In the lab, unstrained MgTe (F-43m) shows a band gap of 3.6 eV. We ran HSE06 on cubic MgTe [F-43m] (+6.75% shear, axes [001] and [110]) and found that its calculated E_g^dir is 3.011 eV.
When rhombohedral InGa6P7 [R3m] is calculated with r²SCAN, the ε_s is 11.7.
When rhombohedral Ba4N2HI [R-3m] is calculated with HSE06, the calculated bandgap is 2.00 eV.
When orthorhombic TaNbFe [Imma] is calculated with HISS, the volume is 15.4 Å³ per atom.